1. InSc2Al4N7 in R3m, #160, +2% isotropic strain within the (0001) plane: HSE calculated E_gap 2.7 eV
2. In2GaAlN4 in Imm2, #44, +2% (001) biaxial strain, out-of-plane dimension fixed: PBEsol+D3 calculated E_gap 0.3 eV
3. cubic BaNbO3, +1% isotropic strain within the (111) plane: DFT-LDA calculated E_gap 0.0 eV
4. C4F12O5Sb2 in C2/c, #15, under 1 GPa pressure: DFT-LDA calculated E_gap 4.0 eV
5. Rb2AgLaCl6 in Fm-3m, -1.5% biaxial strain in the (110) plane: GGA-PBEsol calculated E_gap 3.2 eV
6. rocksaline MgWN2, -1% isotropic strain within the (0001) plane: GGA-PBEsol calculated E_gap 1.0 eV
7. MnGe in P213, #198, uniaxially strained by -3% along [001]: HSE calculated E_gap 0.0 eV; vs expt.: unstrained MnGe (P213): band gap = 0 eV (a metal, no gap)
8. TiGeO4 in I-4m2, #119: HSE calculated E_gap 4.0 eV
9. calcium-ferrite-type CaGa2O4 in Pnma: HSE calculated E_gap 5.0 eV
10. Pt8Ni in I4/mmm, #139: GGA-PBEsol calculated E_gap 0.0 eV
11. K2TiN2 in P-3m1, #164: HSE calculated E_gap 0.0 eV
12. C8H20Cu2I2N4S4 in P-1: DD-RSH-CAM calculated E_gap 4.8 eV
13. PdNi3 in C2/m, #12, ISPIN = 1: GGA-PBEsol calculated E_gap 0.0 eV
14. Y2CI2 in P-3m1, #164: HSE06+D3(BJ) calculated E_gap 1.0 eV
15. UO2Br in Cmcm, #63: HSE06+D3(BJ) calculated E_gap 2.4 eV
16. CuAg2NbS3Te in Cm, #8, Cm-type order, 50% pairs of dissimilar atoms: GW (G₀W₀@r²SCAN) calculated E_gap 2.5 eV
17. Sr2MoO5 in C2, #5, with the lattice vectors of Ca2MoO5: DFT-LDA calculated E_gap 2.9 eV
18. NdIr2Cd in Pmma, #51: HSE (remark: 4f levels left out) calculated E_gap 0.0 eV
19. Cu3AsSe4 in Fmm2, #42: HSE calculated E_gap 0.0 eV; vs expt.: Cu3AsSe4 (I-42m): band gap = 0.88 eV (298 K)
20. CrCo3S6 in R-3: PBEsol+DMFT calculated E_gap 0.0 eV
21. NaCl-type CdSe, +1.8% shear, axes [110] and [001]: HSEsol (remark: doubtful) calculated E_gap 0.2 eV; vs expt.: unstrained CdSe (P63mc): band gap = 1.8 eV (295 K)
22. TmTlTe2 in R-3m: HSE (remark: not the ground state) calculated E_gap 0.0 eV
23. LiAu4Sn in F-43m, #216: GGA-PBEsol calculated E_gap 0.0 eV
24. Sn4S6SeTe in P3m1, on the lattice of Zr4S6SeTe: SCAN+rVV10 calculated E_gap 0.0 eV